Task: estimate the DFT (PBEsol) result for tetragonal CuZn2GaTe4 (I-42m) (+1.6% biaxial strain in the (100) plane).
Answer: volume 27.7 Å³/atom

Q: What does DFT (PBEsol) give for hexagonal Zr2S (P6_3/mmc)?
A: The volume is 19.7 Å³/atom.

Task: estimate the hybrid DFT (HSE06) result for tetragonal MgSc3Ag2 (P4/mmm).
Answer: volume 21.3 Å³/atom

Task: estimate the PBEsol+U result for rhombohedral Ba3SnS4O (R3m).
Answer: volume 29.4 Å³/atom

Task: estimate the HSE06+D3 result for orthorhombic carbon disulfide (Cmce) (at 6 GPa).
Answer: volume 19.0 Å³/atom

Q: What does DFT (LDA) give for rhombohedral ordered GaP0.2Sb0.8 (R3m)?
A: The volume is 26.1 Å³/atom.

Q: What does DFT (r2SCAN) give for monoclinic Y2TeSeF2 (C2/m) (+0.5% biaxial strain in the (010) plane)?
A: The volume is 22.9 Å³/atom.

Q: What does PET-OMAD-S (machine-learned potential) give for orthorhombic Ti2GaGe3 (Amm2) (+0.8% biaxial strain in the (001) plane)?
A: The volume is 15.7 Å³/atom.

Q: What does HISS give for NbRh5 (Cmmm) (-1.2% biaxial strain in the (001) plane)?
A: The volume is 13.7 Å³/atom.

Task: estimate the DFT (r2SCAN) result for seifertite (silica) (Pbcn).
Answer: volume 7.7 Å³/atom
Experimentally, SiO2 (P3221) has a volume of 12.57 Å³/atom (diffraction).

Task: estimate the PBEsol+D3(BJ)-ATM result for tetragonal BaSnN2 (I-42d).
Answer: volume 17.6 Å³/atom

Task: estimate the DFT (PBEsol) result for orthorhombic TiNbN2 (Pmma).
Answer: volume 9.9 Å³/atom

Q: What does DFT (r2SCAN) give for tetragonal BaCaZn (P4/mmm)?
A: The volume is 36.7 Å³/atom.

Q: What does DFT (r2SCAN) give for spinel CdIn2O4 (Fd-3m) (-1% biaxial strain in the (110) plane)?
A: The volume is 13.8 Å³/atom.
In the lab, unstrained CdIn2O4 (Fd-3m) shows a volume of 13.75 Å³/atom (diffraction).

Task: estimate the DFT (PBEsol) result for monoclinic ordered In0.6Ga0.4P0.4Sb0.6 (C2) (+0.8% biaxial strain in the (010) plane).
Answer: volume 28.4 Å³/atom

Task: estimate the SG4 result for orthorhombic Al2MoNi (Cmmm).
Answer: volume 13.3 Å³/atom